| formula | symmetry | system | experiment | theory | remark | result |
|---|---|---|---|---|---|---|
| tetragonal Be4CdS5 | I-4m2 | - | - | r²SCAN | - | volume 16 Å³/atom |
| Sn4S7Te | Pm | - | - | r2SCAN+D3(BJ) | - | lowest optical phonon at the zone centre (negative if imaginary) 24.75 cm⁻¹ |
| rhombohedral aluminum nitride (AlN) | R3m | at 5 GPa | AlN (P63mc): thermal conductivity = 2.5 W/(cm K) (single crystal, 300 K, grown by sublimation); AlN (P63mc) at ambient pressure: thermal conductivity = 285 W/(m K) (295 K) | PET-MAD-S 1.6 (machine-learned potential) | - | mean lattice thermal conductivity at 300 K 236.2 W/(m K); lattice thermal conductivity across the c axis at 300 K 261.1 W/(m K); mean lattice thermal conductivity at 300 K with a single isotope of each element 236.5 W/(m K) |
| CuGeF6 | P-1 | -1% biaxial strain in the (001) plane | - | HSE06 | - | lattice constant a 4.945 Å; lattice constant b 5.106 Å; lattice constant c 5.216 Å; density 4.195 g/cm³; mean distance to the nearest neighbour 1.813 Å; shortest distance from Cu to its first shell of neighbours 1.936 Å |
| rhombohedral tantalum(IV) sulfide (TaS2) | R-3m | -0.8% equibiaxial strain in (0001) | - | LDA | - | calculated band gap 0.0 eV |
| monoclinic La6AsP3Se2 | C2 | +2.4% equibiaxial strain in (100) | - | HISS+SOC | - | volume 29 Å³/atom |
| orthorhombic K4Ca2Cd2BiSb3 | Fmm2 | - | - | PBEsol | doubtful | mean electronic relative permittivity 9.111; long-wavelength refractive index (mean over directions) 3.018 |
| orthorhombic Sr2YScAg4Zn2 | C222 | - | - | PET-OMat-S (machine-learned potential) | - | lowest optical phonon at the zone centre (negative if imaginary) 21.00 cm⁻¹ |
| Y2Pd2Ge | Immm | on the lattice of La2Pd2Ge | - | LDA | - | density of states within about 0.2 eV of the Fermi level 0.628 states/eV per atom |
| tetragonal MgNb2Ni3 | P4/mmm | - | - | HSE06 | - | formation energy -0.1 eV/atom |
| triclinic Cd2SiGePAs3 | P1 | - | - | r2SCAN+D3(BJ)-ATM | - | mean electron effective mass 0.08 m_e |
| trigonal HfPt2SSe5 | P3m1 | - | - | rVV10 | without LO-TO splitting | highest zone-center phonon frequency 294 cm-1 |